Q: What does PBEsol give for Au₃In₂ (space group P3̄m1)?
A: The density of states within about 0.2 eV of the Fermi energy is 0.267 states/eV per atom.

Q: What does HISS give for Pd₂Ga (space group C2/m)?
A: The density of states within about 0.2 eV of the Fermi energy is 0.232 states/eV per atom.

Q: What does r2SCAN give for CeIrGe3 (space group I4mm)?
A: The density of states within about 0.2 eV of the Fermi energy is 1.570 states/eV per atom, the DOS spin polarization near EF is 76.79 % and the largest on-site spin moment is 0.638 Bohr magnetons.
When CeIrGe3 (I4mm) is measured, the ordered moment is 0.62 μB (for Ce, 1.5 K, powder neutron diffraction).

Task: estimate the M06-SX result for CaAu4In2 (space group I4/mmm) (-3% biaxial strain in the (100) plane).
Answer: density of states within about 0.2 eV of the Fermi energy 0.252 states/eV per atom

Q: What does AM05 give for MnCo₄Al₅ (space group P4/mmm)?
A: The density of states within about 0.2 eV of the Fermi energy is 0.479 states/eV per atom, the DOS spin polarization near EF is -17.54 % and the largest on-site spin moment is 1.902 Bohr magnetons.

Task: estimate the LDA result for TiTe₂ (space group P6₃mc).
Answer: density of states within about 0.2 eV of the Fermi energy 0.534 states/eV per atom

Task: estimate the r2SCAN result for TiPt₃Al₅ (space group Imm2).
Answer: density of states within about 0.2 eV of the Fermi energy 0.547 states/eV per atom

Task: estimate the AM05 result for Ba₆MgPbO₂ (space group Fm3̄m) (+2% biaxial strain in the (001) plane).
Answer: density of states within about 0.2 eV of the Fermi energy 0.968 states/eV per atom

Q: What does MS-PBEl give for Au2SnSb (space group P4/mmm)?
A: The density of states within about 0.2 eV of the Fermi energy is 0.430 states/eV per atom and the mean Fermi speed is 11.81 10⁵ m/s.

Q: What does r2SCAN give for LiMgPdPb (space group F-43m)?
A: The density of states within about 0.2 eV of the Fermi energy is 0.266 states/eV per atom, the mean Fermi speed is 9.915 10⁵ m/s, the modulus of rigidity (Hill average) is 28.85 GPa, the modulus of elasticity (Hill average) is 75.98 GPa, the elastic modulus C11 is 85.04 GPa and the elastic modulus C12 is 61.06 GPa.

Task: estimate the r2SCAN+SOC result for MgTi₄N₅ (space group Immm).
Answer: density of states within about 0.2 eV of the Fermi energy 0.314 states/eV per atom

Q: What does SCAN+rVV10 give for ordered In₀.₈Al₀.₂P₀.₂Sb₀.₈ (space group R3m)?
A: The density of states within about 0.2 eV of the Fermi energy is 0.035 states/eV per atom.

Task: estimate the HSE06 result for ordered Mg₀.₅Zn₀.₅HfPt₂ (space group R3̄m) (+2.4% uniaxial strain along [0001], other dimensions held).
Answer: density of states within about 0.2 eV of the Fermi energy 0.403 states/eV per atom, strain-induced change in total energy 7.580 meV atom⁻¹ and σ (uniaxial, tension positive) 5.649 GPa

Task: estimate the PBEsol result for Sr4Ga2Ge2BiAs (space group Pm).
Answer: density of states within about 0.2 eV of the Fermi energy 0.271 states/eV per atom

Q: What does r2SCAN give for Sc₂Ru₄GaTl (space group P4/mmm)?
A: The density of states within about 0.2 eV of the Fermi energy is 1.124 states/eV per atom.

Q: What does PBEsol give for Ta5W2 (space group I4/mmm)?
A: The density of states within about 0.2 eV of the Fermi energy is 0.923 states/eV per atom.